DFT results

crystal, symmetry, system, method, remark, result, expt.
AgSe, F-43m, "neutral Ag-on-Se antisite, 32-atom cell, Se-rich", PET-OMAD-S (machine-learned potential), -, E_f 0.7 eV, -
hexagonal tungsten disulfide, #194, -, LDA (VWN), -, calculated E_g (direct) 1.813 eV, "smallest direct gap = 1.97 eV (roughly, as the A exciton's energy, at an unstated temperature, by spectroscopic ellipsometry, on exfoliated multilayer flakes)"
(100) monoclinic CoPtGeSi surface, #4, 8.9 Å film, DFT-LDA, -, workfunction 4.9 eV, -
wurtzite CuCl, P63mc, "(10-10) surface, 13.2 Å film", DFT (PBE), -, surface energy -0.1 J m-2, -
2H-NbS2, P63/mmc, "sheet, 2 layers", DFT-LDA, -, workfunction 6.3 eV, -
(110) monoclinic potassium hydrosulfide surface, #11, 9.5 Å film, DFT (r2SCAN), -, CBM depth below vacuum 0.9 eV, -
Al2TaNbN4O2, P1, "C substituting for N (site 2 of 4), 6.25% C", DFT (PBEsol), -, calculated widest gap in the density of states around E_F 1.353 eV; calculated gap between the highest occupied and lowest unoccupied levels 1.103 eV, -
RuSi2, Fm-3m, -, DFT-LDA, -, volume per atom 15 Å^3/atom, -
spinel MgRh2O4, Fd-3m, -, r2SCAN0, -, calculated widest gap in the density of states around E_F 4.204 eV; calculated gap between the highest occupied and lowest unoccupied levels 4.204 eV, -
FeF2, P42/mnm, "(001) surface, 4.2 Å film", DFT (PBEsol), not the ground state, surface energy 0.6 J m-2, -
Mg5ZnO6, C2/m, "(100) surface, 6.3 Å film", DFT (r2SCAN), -, nearest-neighbor distance averaged over all atoms 2.090 angstrom; slab thickness d between the centres of the outermost atoms 4.312 angstrom; closest atom–atom distance 2.075 angstrom, -
L12 Fe3Ni, -, -, DFT (PBE), -, magnetic moment 1.5 μ_B/atom, -
monoclinic Pt4NiPd3Si8, #6, -, PET-OMat-S (machine-learned potential), -, bulk elastic modulus 158 GPa, -
SnSi2, Cm, -, GFN1-xTB (tight binding), -, volume per atom 25 Å^3/atom, -
(010) monoclinic CuIn2 surface, #12, 3.5 Å film, DFT (PBE), -, workfunction 3.8 eV, -
monoclinic YScN2, #12, "Cd_Y defect, 1 in 8", DFT (PBEsol), -, unit-cell edge length a 10.93 angstrom; b-axis lattice constant 3.294 angstrom; lattice parameter c 5.738 angstrom; average distance from the impurity site to the 6 nearest atoms 2.454 angstrom; change in average atomic volume -0.531 %, -
CoAgAl2, -, "(110) film, about 8 Å thick (on the ordered crystal's own axes), with Sn for the outermost Al", DFT (PBE), -, calculated band gap 0.0 eV, -
orthorhombic GeSc2Se2Te2, #44, -, PW91, doubtful: it includes the strain energy of another functional's geometry, ΔE_f -1.0 eV/atom, -
rhombohedral CsBe2BO3F2, #155, "P_O defect, 1 in 12", DFT (r2SCAN), -, unit-cell edge length a 4.578 angstrom; lattice parameter c 21.24 angstrom; average nearest-neighbor distance at the doped site 1.826 angstrom; change in average atomic volume 4.208 %, -
(11-20) rhombohedral PtCdAl4 surface, #166, 4.3 Å film, DFT (PBEsol), -, surface energy 1.2 J m-2, -
(100) tetragonal NiZrP2 surface, #129, 3.6 Å film, SevenNet-l3i5 (machine-learned potential), -, surface energy 1.1 J m-2, -
monoclinic BiSbTe3, #11, "2D form, 2 layers", PBE+D3(BJ), -, calculated band gap 0.5 eV, -
rhombohedral Cd3BeS3Se, #160, -, hybrid DFT (HSE06), -, calculated widest gap in the density of states around E_F 2.517 eV; calculated gap between the highest occupied and lowest unoccupied levels 2.517 eV, -
(11-20) wurtzite gallium antimonide surface, #186, 8.6 Å film, DFT (PBEsol), -, ionization potential (IP) 4.8 eV, GaSb (F-43m): ionisation energy = 4.76 eV